Calculated properties

- tetragonal SnGeSe [P4/nmm]: DFT-r2SCAN energy of formation 0.03 eV per atom
- monoclinic SnGa₂In₂O₈ [C2/m]: DFT-HSE06 calculated band gap 3.20 eV
- CSe2 [Pa-3], at 1.5 GPa: DFT-HSE06 calculated band gap 2.86 eV
- tetragonal Mn₂BaAs₂ [I4/mmm]: AM05 net moment 0.00 μB per atom
- tetragonal AuCuCs₂Cl₆ [I4/mmm]: GAM (remark: doubtful) mean electronic relative permittivity 8.691, long-wavelength refractive index (mean over directions) 2.948
- orthorhombic YBO₂Se [Cmc2₁], +2.4% uniaxial strain along [010], other dimensions held: DFT-r2SCAN calculated band gap 2.84 eV [observed: unstrained YBO2Se (Cmc21): band gap 3.45 eV (optical)]
- CaSnO3 [R-3], -3% biaxial strain in the (0001) plane: DFT-PBEsol energy relative to the unstrained cell 23.24 meV/atom, mean in-plane stress, positive in tension -9.197 GPa
- tetragonal IrBa₂O₄ [I4/mmm], +2% biaxial strain in the (001) plane, other dimensions held: HISS+SOC density of states within about 0.2 eV of the Fermi level 0.206 states/eV per atom, energy relative to the unstrained cell 12.89 meV/atom, mean in-plane stress, positive in tension 6.366 GPa
- rhombohedral Al₃Y₄N₇ [R3m]: r²SCAN+rVV10 (remark: doubtful: it includes the strain energy of another functional's geometry) energy of formation -1.55 eV per atom
- orthorhombic GaCsTe₂ [Ama2]: DFT-PBEsol energy of formation -0.66 eV per atom
- tetragonal In₉GdCa₂ [I4/mmm]: rVV10+U net moment 0.60 μB per atom
- rutile-type TaO₂: MACE-MPA-0 (machine-learned potential) volume 12.0 Å³ per atom [observed: TaO2 (I41/a): volume 11.31 Å³/atom (diffraction)]
- rhombohedral PbLi₂F₆ [R3]: HSEsol volume 12.2 Å³ per atom
- rhombohedral CuCo [R3̄m], at 10 GPa: SCAN+rVV10 calculated band gap 0.00 eV
- tetragonal AlGa₄P₅ [I4̄m2]: DFT-r2SCAN density 3.772 g/cm³, mean distance to the nearest neighbour 2.361 Å, lattice constant a 3.858 Å, lattice constant c 27.26 Å, mean distance from the Ga site to its 4 nearest neighbours 2.361 Å
- orthorhombic PdCs₂S₂ [Cmc2₁], -3.6% biaxial strain in the (100) plane, other dimensions held: evGW0@r²SCAN calculated band gap 2.68 eV
- ramsdellite TiO₂, -1.2% uniaxial strain along [001]: DFT-PBEsol energy relative to the unstrained cell 0.353 meV/atom, uniaxial stress, positive in tension -0.829 GPa
- NbN [Fm-3m], at 1.5 GPa: rSCAN mean Fermi velocity 9.038 10⁵ m/s
- tetragonal BiBaSe₂F [P4/nmm]: DFT-r2SCAN volume 27.3 Å³ per atom
- monoclinic PbGe₄S₂Te₃ [Cm]: DFT-PBEsol (remark: doubtful: the gap is so narrow that the bands may be inverted) mean electron mass 0.10 electron masses
- orthorhombic Sn₂GeC₅ [Amm2]: PET-MAD-S 1.6 (machine-learned potential) energy of formation 1.09 eV per atom
- tetragonal InPt₂Y₂ [P4/mbm], -1.5% biaxial strain in the (001) plane: r²SCAN+SOC mean in-plane stress, positive in tension -1.969 GPa
- hexagonal Al₃Rh₆Y₂B [P6̄m2]: DFT-PBEsol energy of formation -0.79 eV per atom
- monoclinic Cu₄AgIr₃ [Cm], +0.5% biaxial strain in the (001) plane: DFT-r2SCAN volume 13.5 Å³ per atom